| Formula | Space group | expt. | Theory | low-frequency dielectric constant |
|---|---|---|---|---|
| orthorhombic Ti3GeO8 | C222 | - | HSE | 25.7 |
| Rb2SbF5 | Cmcm | - | HSE | 7.7 |
| LaCoTeO6 | P-31c | - | r2SCAN+U | 13.6 |
| orthorhombic LaAuO3 | Pbcm | - | r²SCAN | 13.7 |
| monoclinic Li3SbO4 | P2/c | - | r2SCANh | 12.5 |
| stannite-type Cu2ZnGeS4 | - | - | HSE | 8.9 |
| orthorhombic NaO3 | Imm2 | - | r2SCAN, with HSE06's ε∞ | 4.4 |
| orthorhombic CaSnO3 | Pnma | static permittivity = 14 (perovskite, ceramic, 293 K, at 1 MHz) | r²SCAN | 16.2 |
| orthorhombic Y2Cr3O12 | Fddd | - | r2SCAN+U | 9.7 |
| triclinic Sr3Al2O6 | P1 | - | HSE | 8.3 |
| tetragonal BaCdSbF | P4/nmm | - | HSEsol | 17.6 |
| orthorhombic Li2SiSe3 | Cmc2_1 | - | r2SCAN+D4 | 7.0 |
| tetragonal CuGaSnSe4 | I-4 | - | r²SCAN | 11.6 |
| cubic GeSi7 | P-43m | - | r2SCANh | 11.4 |
| orthorhombic Ca3Ga4O9 | Cmm2 | - | r2SCAN0 | 9.9 |
| triclinic Nb4VO12 | P1 | - | r2SCAN+U, with HSE06's ε∞ | 37.2 |
| tetragonal GdAgTe2 | P-42_1m | - | r2SCAN, with PBEsol's ε∞ | 20.7 |
| tetragonal NdAsO4 | I4_1/a | - | r²SCAN | 12.3 |
| Sr14Nb6O29 | P1 | - | HSE | 16.3 |
| tetragonal MgZn4Te5 | I-4 | - | HSEsol | 9.3 |
| monoclinic CsHg2Br5 | P2_1/m | - | r2SCAN+rVV10 | 15.3 |
| Ca2LaTaO6 | Pc | Ca2LaTaO6 (P21/c): static permittivity = 23 (ceramic, at microwave frequency) | r2SCANh | 27.1 |
| BaDy2O4 | Pnma | - | r2SCAN0 | 16.8 |
| zircon-type HfSiO4 | - | static permittivity = 9.71 (powder, LCR meter at 1 MHz) | r²SCAN | 11.6 |